Simulation summary

r2SCAN shifted to the HSE06 gap run on Li4FePo3O12 in P2 finished: n (E ∥ c, λ = 589 nm) = 2.41, real part of the refractive index for E ∥ a at 589 nm = 2.76, n_b(589 nm) = 2.99
r2SCAN+rVV10 shifted to the HSE06 gap run on C8H20N6NiS2 in P-1 finished: RI at 589 nm (vibration direction 39° from a) = 1.61, n(589 nm) at 40° from the b axis = 1.83, RI at 589 nm (vibration direction 51° from a) = 1.90
r2SCAN+rVV10 shifted to the HSE06 gap run on C12H17Cl2NO4 in P-1 finished: RI at 589 nm (vibration direction 28° from a) = 1.57, n(589 nm) at 55° from c = 1.81, n(589 nm) at 24° from the b axis = 2.17
r2SCAN+rVV10 shifted to the HSE06 gap run on Pd2Cs3Cl7 in I4/mmm finished: n_o(589 nm) = 5.12, n (E ∥ c, λ = 589 nm) = 2.79
r2SCAN+U+rVV10 shifted to the HSE06 gap run on CrLiBr4 in P2/m finished: RI at 589 nm (vibration direction 34° from a) = 2.18, n(589 nm) at 34° from c = 2.22, n_b(589 nm) = 2.25
r2SCAN shifted to the HSE06 gap run on V5NaSe8 in Cm finished: n(589 nm) at 7° from c = 3.06, refractive index n for 589 nm light polarised nearly normal to the b–c plane = 3.34, n_b(589 nm) = 3.29
r2SCAN+U shifted to the HSE06 gap run on SrCrO3 in P21/m finished: n(589 nm) at 57° from c = 2.45, n_b(589 nm) = 3.41, RI at 589 nm (vibration direction 28° from a) = 3.56
r2SCAN+rVV10 shifted to the HSE06 gap run on RbAtCl4 in I4/mcm finished: n_o(589 nm) = 1.90, n (E ∥ c, λ = 589 nm) = 2.16
r2SCAN shifted to the HSE06 gap run on CuRb2AsO4 in P21/m finished: RI at 589 nm (vibration direction 13° from a) = 1.69, n(589 nm) at 22° from c = 1.70, n_b(589 nm) = 1.77
r2SCAN shifted to the HSE06 gap run on InAuS2 in P2/c finished: n_b(589 nm) = 2.85, n(589 nm) at 16° from c = 3.06, RI at 589 nm (vibration direction 11° from a) = 3.22
r2SCAN shifted to the HSE06 gap run on Re6Ba16O37 in C2/m finished: RI at 589 nm (vibration direction 33° from a) = 2.25, n_b(589 nm) = 2.26, n(589 nm) at 37° from c = 2.29
r2SCAN shifted to the HSE06 gap run on HfSc3Ag3S8 in C2/m finished: index of refraction at 589 nm almost perpendicular to the ab-plane = 2.83, n_b(589 nm) = 2.85, RI at 589 nm (vibration direction 3° from a) = 2.96
r2SCAN shifted to the HSE06 gap run on Hg2CuBaF8 in P-1 finished: n(589 nm) at 38° from the b axis = 1.64, n(589 nm) at 34° from c = 1.67, RI at 589 nm (vibration direction 23° from a) = 1.69
r2SCAN shifted to the HSE06 gap run on Sr5B3O9Cl in C2221 finished: real part of the refractive index for E ∥ a at 589 nm = 1.72, n_b(589 nm) = 1.71, n (E ∥ c, λ = 589 nm) = 1.71
r2SCAN shifted to the HSE06 gap run on β-MoMgO4 in C2/m finished: n(589 nm) at 36° from c = 1.96, n_b(589 nm) = 1.98, RI at 589 nm (vibration direction 53° from a) = 2.00 [experiment: refractive index = 1.82 (powder, at 589 nm, least principal value, grain immersion in white light)]
r2SCAN shifted to the HSE06 gap run on Ga2GeV12S24 in Imm2 finished: real part of the refractive index for E ∥ a at 589 nm = 3.52, n_b(589 nm) = 3.70, n (E ∥ c, λ = 589 nm) = 4.01
r2SCAN shifted to the HSE06 gap run on IrSe2 in Pnma finished: real part of the refractive index for E ∥ a at 589 nm = 5.33, n_b(589 nm) = 4.77, n (E ∥ c, λ = 589 nm) = 5.20
r2SCAN+rVV10 shifted to the HSE06 gap run on PaCuRbS3 in Cmcm finished: real part of the refractive index for E ∥ a at 589 nm = 2.64, n_b(589 nm) = 2.23, n (E ∥ c, λ = 589 nm) = 2.65
r2SCAN+rVV10 shifted to the HSE06 gap run on Np2LiRb2S6 in C2/m finished: n(589 nm) at 16° from c = 2.36, n(589 nm) at 24° from the b axis = 2.49, RI at 589 nm (vibration direction 20° from a) = 2.74
r2SCAN shifted to the HSE06 gap run on CsCmW2O8 in C2/c finished: n(589 nm) at 60° from c = 2.10, RI at 589 nm (vibration direction 20° from a) = 2.15, n_b(589 nm) = 2.16
r2SCAN+rVV10 shifted to the HSE06 gap run on C17H9ClN2O2 in P-1 finished: RI at 589 nm (vibration direction 54° from a) = 1.74, n(589 nm) at 24° from the b axis = 2.03, n(589 nm) at 29° from c = 2.14
r2SCAN+rVV10 shifted to the HSE06 gap run on PaEr2Rb2Te6 in C2/m finished: index of refraction at 589 nm for light polarized perpendicular to the ab-plane = 2.30, real part of the refractive index for E ∥ a at 589 nm = 2.59, n_b(589 nm) = 2.59
r2SCAN+rVV10 shifted to the HSE06 gap run on CuSO3 in C2/m finished: n(589 nm) at 6° from c = 1.96, refractive index n for 589 nm light polarised nearly normal to the b–c plane = 2.21, n_b(589 nm) = 2.26
r2SCAN+rVV10 shifted to the HSE06 gap run on BeLuRbSe3 in Cmcm finished: real part of the refractive index for E ∥ a at 589 nm = 2.42, n_b(589 nm) = 2.27, n (E ∥ c, λ = 589 nm) = 2.40